DFT results

formula, space group, system, functional, remark, result, experiment
LuCd4O(BO3)3, Cm, on the r2SCAN structure, mTASK, -, calculated least direct gap 4.09 eV, -
rock-salt barium oxide, Fm-3m, -, HSE, "of the electrons alone, at long wavelengths", refractive index 1.92; birefringence 0.000, "refractive index 1.98 (at 589.3 nm, 293 K)"
KAsSe2, Cc, -, revTPSS, -, volume 32.9 Å³ per atom, KAsSe2 (P1): volume 30.79 Å³/atom (diffraction)
perovskite potassium tantalate, -, -, vdW-DF3-opt2, -, isotropic shear modulus 128 GPa; isotropic Young's modulus 317 GPa; isotropic Poisson's ratio 0.236; elastic constant C11 447 GPa; elastic constant C12 77.5 GPa; elastic constant C13 77.5 GPa, "shear modulus 124 GPa, Young's modulus 316 GPa, Poisson's ratio 0.27, C11 431 GPa (cubic, single crystal, 298 K), C12 103 GPa (cubic, single crystal, 298 K)"
Ba2YInSe5, Cmc2_1, -, vdW-DF2, -, lattice constant a 4.399 Å; lattice constant b 19.563 Å; lattice constant c 13.794 Å, "a = 4.252, b = 18.74, c = 13.271 Å (153 K, diffraction, on the paper's own axes)"
calcium tetraborate, P2_1/c, -, vdW-DF3-opt2, -, energy of formation -2.77 eV per atom, "formation enthalpy -798.8 kcal/mol (single crystal, 298 K)"
double perovskite Cs2TlAgBr6, -, -, r²SCAN+rVV10, -, cohesive energy 2.82 eV per atom, -
perovskite rubidium manganese fluoride, Pm-3m, -, HSE, -, energy of formation -2.94 eV per atom, -
orthorhombic dinickel silicide, -, -, AM05, -, isotropic shear modulus 75.3 GPa; isotropic Young's modulus 203 GPa; isotropic Poisson's ratio 0.349; elastic constant C11 288 GPa; elastic constant C12 162 GPa; elastic constant C13 159 GPa, Young's modulus 160.88 GPa
wolframite-type MgWO4, P2/c, on the r2SCAN structure, RPA, -, cohesive energy 5.86 eV per atom, -
wurtzite-derived beryllium silicon nitride, -, -, r²SCANh, -, calculated band gap 6.55 eV, -
columbite nickel niobate, -, -, vdW-DF-cx, -, spin moment of Ni 1.50 μB, -
TaNi3, P21/m, -, AM05, -, net moment 0.00 μB per atom, -
BeBr2, Ibam, -, B3LYP, it relaxed far from the starting structure, volume 80.2 Å³ per atom, volume 26.77 Å³/atom (diffraction)
monazite-(Nd) (neodymium phosphate), -, -, rVV10, -, volume 12.6 Å³ per atom, volume 12.14 Å³/atom (diffraction)
BaTe4O9, C2/c, -, r²SCAN+rVV10, -, cohesive energy 4.22 eV per atom, -
Ga4SnS7, Pc, -, r²SCANh, -, lattice constant a 7.304 Å; lattice constant b 6.411 Å; lattice constant c 12.497 Å; cell angle β 106.35 degrees, "a = 7.269, b = 6.361, c = 12.408 Å (293 K, X-ray diffraction, on the paper's own axes)"
zircon-type yttrium chromate(V), -, -, vdW-DF-cx, -, volume 13.2 Å³ per atom, volume 13.17 Å³/atom (diffraction)
chromia, R-3c, -, "PET-OMat, harmonic, on a structure that the potential relaxed and DFT didn't", without LO-TO splitting, top optical phonon 636 cm⁻¹, -
monoclinic zinc diarsenide, -, -, HSE06+D3, -, energy of formation -0.15 eV per atom, formation enthalpy -10 kcal/mol (298 K)
sillenite-type bismuth silicon oxide, -, -, BEEF-vdW, -, lattice constant a 10.336 Å, a = 10.103 Å (single crystal)
thallium arsenic selenide, R3m, -, B3LYP, it relaxed far from the starting structure, elastic constant C33 4.2 GPa; elastic constant C44 0.9 GPa; elastic constant C66 2.4 GPa, "C33 37.2 GPa (acoustic velocity), C44 8.15 GPa (acoustic velocity)"
t-zirconia, -, -, GGA-PBE, -, energy of formation -3.38 eV per atom, "ZrO2 (baddeleyite, P21/c): formation enthalpy -1097.5 kJ/mol (298.15 K)"
pyrite-type SiAs2, Pa-3, -, SCAN, -, volume 18.2 Å³ per atom, volume 18.21 Å³/atom (diffraction)
spinel MnFe2O4, Fd-3m, -, optB88-vdW, -, energy of formation -1.57 eV per atom, formation enthalpy -1226.3 kJ/mol (298 K)
zinc-blende copper(I) fluoride, -, -, vdW-DF-cx, -, lattice constant a 4.797 Å, -
Co3Sn2S2, R-3m, -, PBE+U, -, lattice constant a 5.512 Å; lattice constant c 13.487 Å, a = 5.37 Å (rhombohedral)
Fe2P-type Pt2Ge, P-62m, -, AM05, -, energy of formation -0.38 eV per atom, -
LiGaO2, Pna21, -, r²SCAN+D3, -, static permittivity 6.5, static permittivity 8.5 (for longitudinal-wave transducer element)
PrH2, Fm-3m, -, r²SCAN+rVV10, -, energy of formation -0.74 eV per atom, "formation enthalpy -200 kJ/mol, or -0.691 eV/atom (single crystal, 298 K)"
α-germanium selenide, Pnma, on the r2SCAN+rVV10 structure, LC-ωPBE, -, calculated least direct gap 5.43 eV, "smallest direct gap 1.15 eV (single crystal, room-temperature absorption)"
B20 MnSi, P213, -, B3LYP, in its own antiferromagnetic order, net moment 0.00 μB per atom, saturation moment per atom 0.2 μB (below Curie temperature)